Ga3In4As4Sb3 in R3m, +2% (0001) biaxial strain, out-of-plane dimension fixed by DFT (PBEsol) => calculated band gap 0.00 eV
hafnium dichloride (HfCl2) in Fmm2 by AK13 => calculated band gap 1.29 eV
ordered MoTe1.25S0.75 in Cm, +1.5% [001]/[010] shear strain by DD-r2SCANH => calculated band gap 0.99 eV
ordered Zr2In0.5Ga0.5 in C2/m by BLYP => calculated band gap 0.00 eV
CoNiCu9Al in P3m1 by HSE06 hybrid DFT => calculated band gap 0.00 eV
Hf3S5Te in P3m1, +4.5% shear strain between [11-20] and [0001] by r2SCAN+D3(BJ) => calculated band gap 0.00 eV
CdCuAs in I4_1md, cell parameters taken from CaCuAs by r2SCAN-L => calculated band gap 0.00 eV
Pt6Cu8SnPb in P-1, -1.5% biaxial strain in the (001) plane by HSE06 hybrid DFT => calculated band gap 0.00 eV
antimony oxybromide (SbOBr) in P4/nmm by HSE06+D3 => calculated band gap 2.39 eV
Mg2ScBiO6 in R3 by HSE06 hybrid DFT => calculated band gap 3.74 eV
YScCO in P6_3mc, cell parameters taken from YAlCO by HSE06 hybrid DFT => calculated band gap 2.55 eV
PtTaS2Se2 in C2/m, on the lattice of HfTaS2Se2 by DFT-LDA => calculated band gap 0.00 eV
Sr2CoCuP2 in P-6m2 by WC => calculated band gap 0.00 eV
GeC in P3m1, at 4 GPa by GW (G0W0@r2SCAN) => calculated band gap 2.58 eV
In4GaP2Sb3 in C2 by optB88-vdW => calculated band gap 0.00 eV
Mn4Co3Ni in Amm2, on the lattice of Ti4Co3Ni by HSE12s => calculated band gap 0.00 eV
TeSe3O8 in Pm, uniaxial strain ε = +2% along [010] by HSE06+D3(BJ) => calculated band gap 4.69 eV
Ag2HgGeO4 in Aem2 by DFT (PBEsol) => calculated band gap 0.00 eV
WAu3 in Pmmn, +1.5% uniaxial strain along [010] by BLYP => calculated band gap 0.00 eV
lanthanum lutetium oxide (LaLuO3) in P2/c by HISS => calculated band gap 5.99 eV; vs measured: LaLuO3 (Pnma): optical gap = 5.6 eV (at an unstated temperature, on a single crystal)
Zr2Nb3CrN6 in P3m1, (10-10)-layered antiferromagnetic order by HSE06 hybrid DFT => calculated band gap 0.00 eV
Sr3Sc2O7 in I4/mmm by AM05 => calculated band gap 0.00 eV
CaNiO2 in P4/mmm, at 4 GPa by PBEsol+SOC => calculated band gap 0.00 eV
InGaPAs in Pmm2, -1.6% (001) biaxial strain by M08-SO => calculated band gap 2.79 eV
MnPd7 in I4/mmm by r2SCAN meta-GGA => calculated band gap 0.00 eV
LaNiRuSi2 in P4/nmm by r2SCAN-L => calculated band gap 0.00 eV
YMg2La in Fm-3m by HSE12 => calculated band gap 0.00 eV
C14H4S12 in P-1, uniaxial strain ε = +3% along [010] by r2SCAN+D3(BJ) (remark: doubtful: the cells may differ in a second way, such as a distortion that only some of them made, so their differences needn't come from the stated change) => calculated band gap 1.15 eV
β-gallium(II) sulfide in P6_3/mmc by r2SCAN0 => calculated band gap 3.39 eV; vs measured: band gap = 2.5 eV
Al8N4P2SbAs in Cm by HSE06 hybrid DFT => calculated band gap 0.00 eV
silver telluride (Ag2Te) in Cmcm by B1WC => calculated band gap 1.02 eV; vs measured: Ag2Te (P21/c): band gap = 0.06 eV (bulk)
KNaSr2Cl6 in R3, -1.6% (10-10) biaxial strain by HSE06 hybrid DFT => calculated band gap 6.66 eV